Simulation summary

crystal  symmetry  system  functional  remark  result  measured
germanium(II) sulfide (GeS)  -  antimony replacing sulfur in a sheet, 6.25% Sb substitution  hybrid DFT (HSE06)  doubtful: the step to a band edge, which was taken from another method's bands, may not hold here  electron affinity 4.82 eV  -
Sc$_{5}$In$_{2}$N$_{7}$  C2/m, no. 12  -  DFT-PBE  -  lattice constant a 10.65 Å; lattice constant b 3.242 Å; lattice constant c 9.713 Å  -
lead zirconate titanate 50/50 (Pb$_{2}$ZrTiO$_{6}$)  P4mm, no. 99  -  AM05  -  calculated widest gap near the Fermi level 2.401 eV; calculated gap between filled and empty levels 2.401 eV  -
Zr$_{3}$Te$_{2}$S  R32, no. 155  neutral tellurium vacancy, calculated in a cell of 24 atoms  B3LYP  -  calculated gap between filled and empty levels 0.000 eV  -
InGaN$_{2}$  R3m, no. 160  (11$\bar{2}$0) slab, 6.8 Å thick layer  HSE06@PBE  -  calculated band gap 1.67 eV  In0.5Ga0.5N (alloy, wurtzite, P63mc): band gap 1.75 eV (film, 295 K, optical absorption)
In2GaTe3  P-3m1  -  DFT-PBE  -  energy of formation -0.27 eV/atom  -
Hf$_{6}$W$_{6}$BiSb$_{3}$  R3, no. 146  -  AM05  doubtful: it includes the strain energy of another functional's geometry  energy of formation 0.09 eV/atom  -
MgZn$_{3}$S$_{4}$  P3m1, no. 156  neutral zinc vacancy (site 1 of 3), 32-atom supercell, referenced to the pure elements  DFT-PBEsol  -  defect formation energy 4.25 eV  -
SnGe$_{4}$C$_{5}$  F222, no. 22  -  DFT (r2SCAN)  -  density 6.128 g/cm³; mean distance to the nearest neighbour 2.006 Å; mean distance from Ge to its 4 nearest neighbours 1.994 Å  -
SnSiO4  P21  Ga substituting for Sn, 1 in 4  vdW-DF-cx  -  net spin moment of the cell 1 μB; largest spin moment on one atom 0.468 μB  -
luzonite-type InGa$_{3}$P$_{4}$  -  -  PET-OMat-S (machine-learned potential)  -  transverse speed of sound in a polycrystal 3.152 km/s; elastic Debye temperature 370.6 K  -
zinc-blende CdS  F-43m  (110) surface, 14.6 Å film  DFT-PBE  -  electron affinity 4.56 eV  CdS (P63mc): electron affinity 4.5 eV (n-type)